Simulation summary

- hexagonal Ag$_3$AlB$_8$ (space group P6/mmm): MS-B86bl density of states within about 0.4 eV of the Fermi level 0.223 states/eV per atom
- trigonal Mg$_3$HgO$_4$ (space group P3m1): PBEsol+D3(BJ) formation energy -2.0 eV/atom
- trigonal CsRb$_2$ScP$_2$O$_8$ (space group P-3m1): SevenNet-l3i5 (machine-learned potential) (remark: without LO-TO splitting) highest zone-center phonon 1078 cm-1
- tetragonal ZnInAlTe$_4$ (space group I-4): optB88-vdW calculated band gap 1.1 eV
- 3R-NbS2 (space group R3m), +4.5% shear strain between [11-20] and [0001]: r2SCAN+D3(BJ) (remark: without LO-TO splitting) highest zone-center phonon 393 cm-1 [experimental value: unstrained NbS2 (3-layer polytype, R3m): highest zone-centre phonon 450 cm⁻¹ (Raman spectroscopy)]
- orthorhombic Ca$_4$MgS$_5$ (space group Immm): revTPSS (remark: doubtful: it includes the strain energy of another functional's geometry) formation energy -2.1 eV/atom
- tetragonal Zr$_3$SnO$_8$ (space group I-42m): DFT-LDA (remark: doubtful: it includes the strain energy of another functional's geometry) energy of mixing from ZrO2 and SnO2 in the P42/nmc structure -7.862 meV/atom
- LaPrPt10 (space group Immm): PET-OMat-S (machine-learned potential) transverse speed of sound in a polycrystal 2.174 km/s, elastic Debye temperature 271.6 K
- hexagonal LaGaAl (space group P6$_3$/mmc): optPBE-vdW volume 25 Å³/atom
- tetragonal Zr$_7$Mo (space group P4/mmm), in the Ta$_7$Mo lattice: DFT-LDA density of states within about 0.2 eV of the Fermi level 1.231 states/eV per atom
- CsAuO (space group Cmcm): r²SCAN (remark: doubtful) hole mass (harmonic mean over directions) 1.920 m_e
- monoclinic NiWO$_4$ (nickel tungstate) (space group P2/c), under biaxial strain of -2% in the (001) plane: GGA-PBEsol (remark: not the ground state) magnetic moment 0.3 μB/atom
- tetragonal KSr$_2$AsO (space group P4/mmm): HSE12s electron effective mass 0.19 m_e
- hexagonal La$_2$LuScO$_6$ (space group P-6m2): GGA-PBEsol calculated smallest direct gap 1.605 eV
- trigonal SrMg$_5$Sb$_4$ (space group P-3m1): r2SCAN+rVV10 electron effective mass 0.34 m_e
- 2H-WSe2 (space group P63/mmc), +0.75% biaxial strain in the (0001) plane: PET-OMat-S+D3(BJ) (machine-learned potential) volume 20 Å³/atom [experimental value: unstrained WSe2 (P63/mmc): volume 20.15 Å³/atom (diffraction)]
- monoclinic PbZn$_2$HgSe$_2$Te$_2$ (space group Cm): v2-sregTM electron effective mass 0.37 m_e
- tetragonal PtAlSi (space group P4/nmm): HSE calculated band gap 0.0 eV
- monoclinic CsNaMgO$_2$ (space group C2/c): r²SCAN density 4.212 g/cm³, mean distance to the nearest neighbour 2.272 Å, lattice constant a 6.571 Å, lattice constant b 10.44 Å, lattice constant c 5.578 Å, β of the conventional cell 119.0 °
- cubic Ba$_2$TiFeO$_6$ (space group Fm-3m): BEEF-vdW formation energy -2.5 eV/atom
- tetragonal Pd$_4$CuGaP (space group P4/mmm): HSE density of states within about 0.2 eV of the Fermi level 0.364 states/eV per atom
- triclinic BaLaZnNbO$_6$ (space group P1): r²SCAN volume 13 Å³/atom
- monoclinic Ca$_6$S$_5$Se (space group C2/m), uniaxial strain ∥ [100]: -1%: evGW0@r2SCAN calculated band gap 4.4 eV
- cubic HfFeIrZn (space group F-43m): r2SCAN+rVV10 (remark: doubtful: the run may have ended in a false, metastable or unconverged electronic or spin state) formation energy -0.3 eV/atom
- tetragonal RbNaMg$_2$As$_2$ (space group P4mm): GGA-PBEsol calculated smallest direct gap 0.842 eV
- tetragonal SrMgPtGe$_2$ (space group I-4m2): GGA-PBEsol density of states within about 0.2 eV of the Fermi level 0.333 states/eV per atom, shear modulus (Hill average) 46.10 GPa, Young's modulus (Hill average) 115.8 GPa, elastic constant C11 131.8 GPa, elastic constant C12 39.30 GPa, elastic constant C13 56.08 GPa
- triclinic LiGe$_2$H$_3$O$_5$ (space group P1): GGA-PBEsol formation energy -1.3 eV/atom
- tetragonal MgTe (magnesium telluride) (space group P4$_2$/mnm), under 4 GPa: PET-OMat-S (machine-learned potential) (remark: doubtful: the result may have an error that comes from the set-up or the analysis) lowest optical phonon at the zone centre (negative if imaginary) 29.93 cm⁻¹
- CsMgAgTe2 (space group I-4m2): r2SCAN+D4 volume 33 Å³/atom
- monoclinic ZrWSn$_2$S$_8$ (space group C2/m): r2SCAN+D3(BJ)-ATM formation energy -0.8 eV/atom
- orthorhombic Ti$_8$PbGe$_3$ (space group Imm2): DFT-LDA density of states within about 0.4 eV of the Fermi level 0.905 states/eV per atom
- TlAgNa2Br3Cl3 (space group P1): r²SCAN highest zone-centre vibration of the computed cell 205.4 cm⁻¹, energy of mixing from Na2AgTlCl6 and Na2AgTlBr6 in the R3 structure 4.926 meV/atom